{"compound": "NaCuO", "space_group": "I4/mmm", "method": "PET-OMAD-S (machine-learned potential)", "V/N [Å³ per atom]": 15.0, "experiment": "volume 15.27 Å³/atom (diffraction)"}
{"compound": "CsGaO2", "space_group": "Fd-3m", "system": "pressure: 5 GPa", "method": "r2SCAN meta-GGA", "V/N [Å³ per atom]": 17.8}
{"compound": "HfSiC2", "space_group": "Cm", "method": "DFT-LDA", "V/N [Å³ per atom]": 12.1}
{"compound": "GaB4N5", "space_group": "R3m", "system": "biaxial ε∥ = +2%, (10-10) plane", "method": "GFN1-xTB (tight binding)", "V/N [Å³ per atom]": 7.2}
{"compound": "AlGa2N3", "space_group": "P-3m1", "method": "PET-OMat-S+D3(BJ) (machine-learned potential)", "V/N [Å³ per atom]": 9.1}
{"compound": "hexagonal ZnTe", "space_group": "P6_3mc", "method": "Stillinger-Weber (force field)", "V/N [Å³ per atom]": 28.4, "experiment": "volume 27.59 Å³/atom (diffraction)"}
{"compound": "NiAs-type CrTe", "system": "biaxial ε∥ = -2%, (0001) plane", "method": "SevenNet-0 (machine-learned potential)", "V/N [Å³ per atom]": 22.9, "experiment": "unstrained CrTe (P63/mmc): volume 21.31 Å³/atom (diffraction)"}
{"compound": "ZrTaNb4N6", "space_group": "P3m1", "system": "pressure: 5 GPa", "method": "PET-OMAD-S (machine-learned potential)", "V/N [Å³ per atom]": 10.5}